Calculated properties

Tl2MoBr5I (#107) by GGA-PBEsol => cell volume per atom 31.0 Å3/atom
ordered SnSe0.8Te0.2 (#71) by SCAN (remark: doubtful: it includes the strain energy of another functional's geometry) => ΔEf -0.31 eV atom⁻¹
Ba3Ca3CdAu4 (Cm) by PET-MAD-S 1.6 (machine-learned potential) (remark: without LO-TO splitting) => highest phonon wavenumber at q = 0 (without LO–TO splitting) 197 cm-1
Ag2CuAl4 (R3m) by LDA (remark: doubtful) => N(E) within ~0.2 eV of EF 0.287 states/eV per atom
GeBiSe3 (R-3), on the lattice of SiBiSe3 by HSE06+D3 (remark: doubtful: two programs disagree under rev-vdW-DF2) => calculated band gap 1.13 eV
Zr6Sn3N2 (zirconium tin nitride) (#12) by r²SCAN => N(E) within ~0.4 eV of EF 0.576 states/eV per atom
C10H4N2S2 (#2), (010) plane strained biaxially by -1% by r²SCAN+D3(BJ) (remark: doubtful) => direction-averaged hole mass mh (harmonic mean) 1.796 m0
ordered SnS0.2Te0.8 (#160) by SevenNet-l3i5 (machine-learned potential) => bulk modulus B0 34 GPa
Zr4VCrN6 (zirconium vanadium chromium nitride) (#12) by r²SCAN => average distance from the V site to its 4 nearest neighbors 1.923 angstrom
Ti5Mo3C2N2 (C2), +6.75% shear strain between [100] and [010] by HSE => N(E) within ~0.4 eV of EF 0.370 states/eV per atom
Ti3ZrO (titanium zirconium oxide) (#221) by rMS-RPBEl => calculated band gap 0.00 eV
SbS (#186) by rVV10 (remark: doubtful) => nearest-neighbor distance averaged over all atoms 2.785 angstrom, shortest interatomic distance involving Sb 2.785 angstrom
AlAsS2 (#13) by r²SCAN => cell volume per atom 19.5 Å3/atom
intermetallic Ti2Sn (#194), [1-100]–[0001] shear strain: +3.6% by r²SCAN => nearest-neighbor distance averaged over all atoms 2.757 angstrom, shortest bond length from Ti to its first coordination sphere 2.730 angstrom, maximum first-shell bond length around titanium 3.118 angstrom
RbKS5 (rubidium potassium sulfide) (#8) by vdW-DF-C09 => ΔEf -0.87 eV atom⁻¹
Cd2InVAs4 (cadmium indium vanadium arsenide) (#82), (001) plane strained biaxially by +0.75% by HSE03 (remark: doubtful: the k-points may have missed a band edge, or a crossing of bands) => calculated band gap 0.44 eV
Gd4PtHg2Ga (Pmmm) by r²SCAN+SOC => magnetic moment per atom 3.65 μB per atom
PbSn4Se5 (I4/m) by r²SCAN => cell volume per atom 27.7 Å3/atom
Li4CuBr5 (lithium copper bromide) (#160) by SCAN => calculated band gap 1.94 eV
ordered Cd0.25Zn0.75O (#166), (0001) plane strained biaxially by +1% by PBEsol+D3 => calculated lowest direct bandgap 0.393 eV; vs experiment: Cd0.25Zn0.75O (alloy, P63mc): band gap = 2.46 eV (film, near-band-edge luminescence)
guanajuatite (Bi2Se3), +0.75% [010] uniaxial strain by GGA-PBEsol => energy difference ΔE with respect to the unstrained lattice 0.260 meV/atom, axial stress under uniaxial loading (tensile positive) 0.414 GPa
intermetallic AuCu3 (#25) by LDA (remark: doubtful: it includes the strain energy of another functional's geometry) => ΔEf 0.03 eV atom⁻¹; vs experiment: AuCu3 (Pm-3m): formation enthalpy = -28.45 kJ/mol (quoted from Orr)
Ta2VFe3 (R-3m), spins parallel by PBEsol+SOC => magnetic moment per atom 0.34 μB per atom
MgPbSe2 (I-42d) by GGA-PBEsol => ΔEf -0.72 eV atom⁻¹